formula; symmetry; functional; volume [Å³ per atom]; experiment
BaPtSe6; P-1; DFT (PBEsol); 32.0; -
TlSe-type thallium indium ditelluride; -; HSE06 hybrid DFT; 34.0; volume 32.38 Å³/atom (diffraction)
BaCaW2S8; I-4; r2SCAN+D3(BJ); 26.0; -
Al4P3As; R3m; DFT (PBEsol); 21.1; -
Au2Si; Cmcm; r2SCAN meta-GGA; 19.5; -
TiAu3; I4/mmm; HSE06 hybrid DFT; 16.9; -
Sn2STe; Pmn21; rVV10; 30.2; -
TiWGe2Si2; C2; MS-B86bl; 14.5; -